Calculated properties

compound & space group & system & experimental value & theory & remark & calculated energy gap [eV] \\
\hline
GaSb & P63/mmc & - & GaSb (F-43m): band gap 0.67 eV (direct) & PW91 & - & 0.0 \\
ordered WS$_{1.5}$Se$_{0.5}$ & - & free-standing 2D crystal, -0.5% uniaxial strain in its plane, at right angles to a shortest lattice vector & - & DFT-HSE06 & - & 2.5 \\
GeCo & Pm$\bar{3}$m & spins alternating (001) planes & GeCo (P213): band gap 0 eV (metallic, no gap) & DFT-r2SCAN & - & 0.0 \\
ZrSSe & - & free-standing 2D crystal & - & vdW-DF-C09 & - & 0.6 \\
tetragonal hafnium oxide & - & +2% uniaxial strain along [001] & unstrained HfO2 (monoclinic, P21/c): band gap 5.54 eV (single crystal, optical measurement quoted from earlier work) & GW (G0W0 from PBE) & - & 6.3 \\
silver iodide (AgI) & F$\bar{4}$3m & +3% biaxial strain in the (001) plane, other dimensions held & unstrained AgI (zincblende, F-43m): band gap 2.8 eV & PBEsol+D3 & - & 1.2 \\
ordered Mg$_{0.75}$Zn$_{0.25}$O & Pm$\bar{3}$m & +2% biaxial strain in the (001) plane, other dimensions held & - & GW (G0W0 from PBE) & - & 3.9 \\
cubic strontium stannate & Pm$\bar{3}$m & on the lattice of CaSnO3 & unstrained SrSnO3 (Pnma): optical gap 4.1 eV (roughly, an indirect gap, at an unstated temperature) & HSE06@PBE & - & 3.7 \\
wurtzite zinc sulfide & - & - & band gap 3.87 eV & HSE06@PBE & - & 3.5 \\
LuVGe$_{4}$ & F222 & on the lattice of ScVGe4 & - & WC & - & 0.0 \\
h-boron nitride & - & at 3 GPa & BN (h-BN, P63/mmc) at ambient pressure: band gap 5.97 eV (approximate) & GFN1-xTB (tight binding) & - & 2.7 \\
Pb$_{2}$SnHfO$_{6}$ & R3m & - & - & HSE06@PBE & doubtful: the step to a band edge, which was taken from another method's bands, may not hold here & 4.5 \\
Mg$_{5}$ZnO$_{6}$ & C2/m & - & - & PBE0@PBE & - & 5.9 \\
ZnSe & F-43m & on the lattice of ZnS & unstrained ZnSe (phase not stated): band gap 2.7 eV (300 K, direct; zincblende and wurtzite not distinguished) & HSE06@PBE & - & 3.1 \\
W$_{2}$Mo$_{2}$STe$_{7}$ & - & free-standing 2D crystal, +1.5% biaxial strain in its plane & - & DFT (LDA) & - & 0.0 \\
HfZrS4 & P2/m & - & - & GW (G0W0 from PBE) & - & 1.5 \\